DFT (PBE) run on MnCoFeNi5 (P4/mmm) finished: density = 8.561 g/cm³, mean distance to the nearest neighbour = 2.493 Å, lattice constant a = 3.550 Å, lattice constant c = 7.129 Å, mean distance from Ni to its 12 nearest neighbours = 2.510 Å, mean distance from Fe to its 12 nearest neighbours = 2.533 Å
PET-OMat-S (machine-learned potential) run on GaInSb2 (No. 156) finished: volume = 33.4 Å³/atom
vdW-DF-C09 run on Ag4BrClI2 (I4mm), sheet, 2 layers finished: calculated smallest direct gap = 1.376 eV
WC run on CoTiO3 (R-3), (0001) surface, 9.2 Å film finished: work function = 4.72 eV
DFT (PBEsol) run on CsAgO (I4/mmm), P substituting for O, 1 in 12 finished: lattice constant a = 10.28 Å, lattice constant c = 6.200 Å, mean distance from the doped site to its 2 nearest neighbours = 2.276 Å, change in volume per atom = 3.771 %
DFT (PBE) run on (0 1 0)-oriented HfO4Sn surface (No. 11), 7.0 Å film finished: ionization energy = 7.16 eV
DFT (PBEsol) run on (0 0 1)-oriented B1 germanium carbide surface, 15.2 Å film finished: work function = 4.59 eV
DFT (r2SCAN) run on Ga3InTe4 (No. 121) (remark: doubtful: it includes the strain energy of another functional's geometry) finished: energy of formation = -0.24 eV/atom
DFT (PBEsol) run on (11-20)-oriented Cr2SbTe surface (No. 187), 8.0 Å film finished: density of states within about 0.2 eV of the Fermi level = 0.577 states/eV per atom, spin polarisation near the Fermi level = 19.10 %, largest spin moment on one atom = 3.294 μB
PBE+D3(BJ) run on InGaSe2 (P63mc) finished: hole mass (harmonic mean over directions) = 0.144 m_e
optB88-vdW run on In4SbAs3 (P-43m) finished: calculated band gap = 0.00 eV
PBE+D3 run on zinc telluride, film, in (10-10) orientation,, about 11 Å thick, with S for the outermost Te finished: electron affinity = 3.72 eV
DFT (PBEsol) run on L12-ordered Fe3Pt, neutral O interstitial (O(i)), 32-atom cell finished: largest shift of a host atom = 0.181 Å
HSE06@PBE run on trirutile magnesium antimonate, neutral interstitial O (O(i)), 36-atom cell finished: calculated widest gap near the Fermi level = 3.305 eV, calculated gap between filled and empty levels = 3.305 eV; vs experimental value: undoped MgSb2O6 (P42/mnm): band gap = 4.05 eV (powder, UV-vis diffuse reflectance)
r²SCAN+rVV10 run on chromium (No. 229) finished: volume = 11.1 Å³/atom; vs experimental value: volume = 11.99 Å³/atom (diffraction)
DFT (r2SCAN) run on iron diantimonide (No. 58) (remark: doubtful: the gap is so narrow that the bands may be crossed or inverted) finished: calculated smallest direct gap = 0.347 eV; vs experimental value: smallest direct gap = 0.13 eV (marcasite, optical conductivity)
RPBE run on In4AsP3 (P-43m), Sn substituting for P, 1 in 12 (remark: doubtful: it includes the strain energy of another functional's geometry) finished: substitution energy = 1.56 eV
optB88-vdW run on Ta3Nb2Si4C (Imm2) finished: energy of formation = -0.09 eV/atom
DFT (PBEsol) run on C6Ge5Sn (No. 157) finished: bulk modulus = 176 GPa
DFT (PBEsol) run on AlIn2PSb2 (No. 8) finished: lattice constant a = 14.36 Å, lattice constant b = 4.366 Å, lattice constant c = 6.153 Å, density = 5.041 g/cm³, mean distance to the nearest neighbour = 2.531 Å, β of the conventional cell = 114.9 °
DFT (PBE) run on sphalerite (zinc sulphide), S-site I (I(S)), 1 in 16 (remark: doubtful: it includes the strain energy of another functional's geometry) finished: substitution energy = 2.61 eV
DFT (LDA) run on strontium telluride, film, in (110) orientation,, about 9 Å thick, with Zn for the outermost Sr finished: electron affinity = 5.62 eV
DFT (PBE) run on GeN8Si5 (No. 6), neutral Ge on the Si site (Ge(Si)) (site 2 of 5), 28-atom cell, from the pure elements finished: defect formation energy = 2.65 eV
DFT (PBEsol) run on V5B2Si (I4/mcm) finished: density of states within about 0.4 eV of the Fermi level = 0.439 states/eV per atom
PBE+D3(BJ) run on MoTe2 (P21/m), neutral H interstitial, 24-atom cell, Mo-rich finished: defect formation energy = 0.48 eV
DFT (r2SCAN) run on Zr3TiN4 (P4/mmm), Cl substituting for N (next to 1 Ti and 5 Zr), 1 in 16 finished: substitution energy = 4.54 eV
DFT (PBE) run on ZrRuP (P31m), neutral Ru-on-P antisite (next to 6 Ru and 3 Zr), 27-atom cell, from the pure elements (remark: doubtful: it includes the strain energy of another functional's geometry) finished: defect formation energy = 2.29 eV
PBE+D3(BJ) run on germanium phosphide (No. 12), 2D sheet, 2 layers finished: cleavage energy = 0.55 J/m2
revPBE run on (0 0 1)-oriented CoPW surface (No. 62), 6.7 Å film finished: density of states within about 0.2 eV of the Fermi level = 0.697 states/eV per atom
DFT (LDA) run on AlAs2Ga3P2 (No. 25) finished: calculated widest gap near the Fermi level = 0.950 eV, calculated gap between filled and empty levels = 0.950 eV
vdW-DF run on (0 0 1)-oriented C49 hafnium disilicide surface (No. 63), 3.6 Å film (remark: doubtful: it includes the strain energy of another functional's geometry) finished: surface energy = 1.45 J/m2
DFT (PBE) run on Pt3Bi2S2 (I213) finished: density of states within about 0.4 eV of the Fermi level = 0.245 states/eV per atom